With PBEsol+U, we obtain for sodium ferrite (C2/m) (-1% (001) biaxial strain) a largest spin moment on one atom of 4.129 μB. When unstrained NaFeO2 (β, Pna21) is measured, the ordered moment is 4.2 μB (for Fe, 290 K). With DFT-HSE06, we obtain for lithium manganese(III) oxide (P-1) (-3% (001) biaxial strain) a largest spin moment on one atom of 3.687 μB. When unstrained LiMnO2 (Pmmn) is measured, the ordered moment is 3.69 μB (for Mn, 11 K, neutron powder diffraction). With DFT (LDA), we obtain for lanthanum titanium trioxide (P-3m1) a largest spin moment on one atom of 0.000 μB. Experiment gives LaTiO3 (orthorhombically distorted perovskite, Pnma) an ordered moment of 0.46 μB (for Ti, neutron scattering). Calculations on Ta<sub>2</sub>ZnNi<sub>3</sub>O<sub>9</sub> (P3c1) with DFT-r2SCAN yield a largest spin moment on one atom of 1.680 μB. Calculations on corundum vanadium(III) oxide (+1.5% (0001) biaxial strain) with DFT-PBE yield a largest spin moment on one atom of 0.930 μB. When unstrained V2O3 (R-3c) is measured, the ordered moment is 1.2 μB (for V). Calculations on FeLiS<sub>2</sub>O<sub>8</sub> (C2/m) (external pressure of 2 GPa) with DFT-PBEsol yield a largest spin moment on one atom of 3.785 μB. Experimentally, FeLiS2O8 (P21/c) at ambient pressure has an ordered moment of 4.33 μB (for Fe, 1.85 K, neutron powder diffraction). Calculations on RhMnLiO<sub>4</sub> (Imma) with DFT-r2SCAN yield a largest spin moment on one atom of 3.020 μB. With DFT-r2SCAN, we obtain for NiLa<sub>2</sub>SiO<sub>6</sub> (P-1) a largest spin moment on one atom of 1.665 μB. With LDA+U, we obtain for a two-dimensional structure of manganese chloride a largest spin moment on one atom of 4.426 μB. With DFT-r2SCAN, we obtain for manganese metagermanate (R3c) a largest spin moment on one atom of 4.502 μB. As measured, MnGeO3 (orthopyroxene (enstatite type), Pbca) has an ordered moment of 4.27 μB (for Mn, 4.2 K, first Mn sublattice, neutron diffraction). With LDA (VWN), we obtain for VMgPCl (P4/mmm) a largest spin moment on one atom of 2.410 μB. With PBE+U, we obtain for Li2FeNiF6 (P-1) a largest spin moment on one atom of 3.770 μB. With DFT-HSE06, we obtain for Cs3FeF6 (Fm-3m) a largest spin moment on one atom of 4.152 μB. Calculations on Cu2SeSO8 (Amm2) with PBE+U yield a largest spin moment on one atom of 0.757 μB. Calculations on NiLa<sub>4</sub>LiO<sub>8</sub> (Cmmm) with DFT-r2SCAN yield a largest spin moment on one atom of 0.830 μB. Calculations on a sheet of TiFeCl6 with revPBE yield a largest spin moment on one atom of 3.707 μB. Calculations on TiMnO<sub>2</sub>Br<sub>2</sub> (Pmm2) (under uniaxial strain of -1% in the [100] direction) with DFT (LDA) yield a largest spin moment on one atom of 4.554 μB, an energy relative to the unstrained cell of 0.757 meV/atom and a uniaxial stress, positive in tension of -1.371 GPa. Calculations on cobalt fluoride (P4<sub>2</sub>/mnm) with r2SCAN+rVV10 yield a largest spin moment on one atom of 2.742 μB. Experimentally, it has an ordered moment of 2.57 μB (for Co, at a low temperature). With WC, we obtain for FeRbTe<sub>2</sub> (C2/c) a largest spin moment on one atom of 2.837 μB. Calculations on La4V6O19 (C2) with DFT-r2SCAN yield a largest spin moment on one atom of 0.880 μB. Calculations on NbFePb<sub>2</sub>O<sub>6</sub> (Pmm2) (FM) with DFT-r2SCAN yield a largest spin moment on one atom of 4.003 μB. Measurements on PbFe0.5Nb0.5O3 (alloy, rhombohedral perovskite, R3) find an ordered moment of 2.55 μB (polycrystal, for Fe, 4.2 K, neutron diffraction). With rVV10, we obtain for CuH4CoO4 (P-1) (+0.8% uniaxial strain along [100]) a largest spin moment on one atom of 2.544 μB, an energy relative to the unstrained cell of 0.105 meV/atom and a uniaxial stress, positive in tension of 0.529 GPa. Calculations on FeMn<sub>2</sub>Cs<sub>5</sub>O<sub>6</sub> (I-42d) with DFT-r2SCAN yield a largest spin moment on one atom of 4.210 μB. With DFT-PBE, we obtain for Li3V3NbO8 (R-3m) (remark: not the ground state) a largest spin moment on one atom of 1.875 μB.